Calculated properties

C6H8N2O4 [P2_1/c, monoclinic] by rVV10 => formation enthalpy -0.5 eV/atom
BaNiBi2 [Cmcm, orthorhombic] by GGA-PBEsol => atomic volume 28 Å3/atom
Ti2Rh2Co2ZnAl [Fmm2, orthorhombic] by GGA-PBEsol => atomic volume 13 Å3/atom
Nb4Ir4Ga2BiSb [I-4, tetragonal], under +6.75% shear between [110] and [001] by r²SCAN => elastic strain energy 22.11 meV/atom, shear stress component 5.419 GPa
Ti3Mo [Cmcm, orthorhombic] by PET-MAD-S 1.6 (machine-learned potential) (remark: doubtful: it relaxed to a cell whose proportions differ from the given one's by over 8%) => Debye temperature ΘD from the average sound velocity 337.5 K [measured: Ti0.75Mo0.25 (alloy, bcc (β), Im-3m): Debye temperature 320 K (calorimetric, low-temperature specific heat)]
C13H16Ru [P2_12_12_1, orthorhombic], pressurized to 2 GPa by HLE17 => electron effective mass m* 5.13 m_e
Pb4MnSe2Te3 [I4mm, tetragonal], (001) plane strained biaxially by -1.2% by r²SCAN+rVV10 (remark: not the ground state) => atomic volume 30 Å3/atom
C7H16F3NO3S [P-1], at 0.5 GPa by r²SCAN+D3(BJ) => electron effective mass m* 1.09 m_e
LuCu2Si [Cmcm] by PET-OMat-S (machine-learned potential) => atomic volume 16 Å3/atom
AgCuGa2Te3Se [Pc] by r²SCAN => mass per unit volume 5.794 g cm⁻³, mean NN distance 2.522 Å, lattice parameter along the a axis 7.397 Å, b-axis lattice constant 8.584 Å, unit-cell parameter c 8.493 Å, β angle of the conventional unit cell 124.8 deg
monoclinic GeAs [C2/m] by r²SCAN+rVV10 => atomic volume 23 Å3/atom
Pd6Au5Cd [P2/m] by r²SCAN => atomic volume 16 Å3/atom
SrB2S4 [R-3] by r²SCAN => atomic volume 23 Å3/atom [measured: volume 21.93 Å³/atom (diffraction)]
Mo3AsP2 [R32, rhombohedral], R32 configuration, 58% heteroatomic pairs by r²SCAN => atomic volume 15 Å3/atom
Mg3MnO4 [Pmmm, orthorhombic], (010) plane strained biaxially by +0.8% by r²SCAN => magnetic moment per atom 0.0 μB/atom
CaPdPO6 [P312, trigonal], (0001) plane strained biaxially by -1.2% by PET-OMat-S (machine-learned potential) => atomic volume 12 Å3/atom